Computed values

## SrPt4Ga2 in P4_2/mnm, neutral Sr vacancy, simulation box of 28 atoms
HISS results
density of electronic states g(E) within roughly 0.4 eV on either side of the Fermi level: 0.278 states/eV per atom

## TaNb2Al in P4/mmm
BLYP results
density of electronic states g(E) within roughly 0.4 eV on either side of the Fermi level: 0.731 states/eV per atom

## PdPtNi2Ge2 in P4mm, Cu substituting for Pd, 1 in 4
DFT-PBEsol results
density of electronic states g(E) within roughly 0.4 eV on either side of the Fermi level: 0.295 states/eV per atom

## La2Cu4AlSn3 in C222, Ga substituting for Sn (4-fold site), 1 in 9
DFT-HSE06 results
density of electronic states g(E) within roughly 0.4 eV on either side of the Fermi level: 0.336 states/eV per atom

## UTl3 in Pm-3m
DFT-r2SCAN results
density of electronic states g(E) within roughly 0.4 eV on either side of the Fermi level: 0.586 states/eV per atom
largest on-site spin moment: 2.641 Bohr magnetons
experimental value: ordered moment 1.6 μB (for U)

## GaAl6P6Sb in Cm, Hg substituting for Al (site 4 of 6), 1 in 18
DFT-PBEsol results
density of electronic states g(E) within roughly 0.4 eV on either side of the Fermi level: 0.074 states/eV per atom

## YZr2Pt9 in P4/mmm
vdW-DF2 results
remark: doubtful: the result may owe much to the strain of another method's geometry
density of electronic states g(E) within roughly 0.4 eV on either side of the Fermi level: 0.355 states/eV per atom

## Nb4VN5 in P-6m2, neutral H interstitial, simulation box of 40 atoms
r²SCAN+rVV10 results
density of electronic states g(E) within roughly 0.4 eV on either side of the Fermi level: 0.133 states/eV per atom

## Fe3N2 in Pnma
DFT-PBEsol results
density of electronic states g(E) within roughly 0.4 eV on either side of the Fermi level: 0.840 states/eV per atom
spin polarization near the Fermi level: -20.52 %
largest on-site spin moment: 1.901 Bohr magnetons

## BaNbP2O8 in C2/m, S incorporated on the O sublattice (site 2 of 3), 1 of 24 replaced
DFT-HSE06 results
remark: doubtful: the average over energy may be far from the value at the Fermi level itself, and can even change the other way
density of electronic states g(E) within roughly 0.4 eV on either side of the Fermi level: 0.174 states/eV per atom

## permingeatite (Cu3SbSe4), Mn incorporated on the Cu sublattice (site 2 of 2), 1 of 12 replaced
DFT-r2SCAN results
density of electronic states g(E) within roughly 0.4 eV on either side of the Fermi level: 0.350 states/eV per atom
spin polarization near the Fermi level: -1.37 %
net spin magnetic moment per cell: 4.723 Bohr magnetons
largest on-site spin moment: 4.331 Bohr magnetons

## Ta4Ir4Al7Pb in C2/m, pair in the far arrangement
DFT-PBEsol results
density of electronic states g(E) within roughly 0.4 eV on either side of the Fermi level: 0.370 states/eV per atom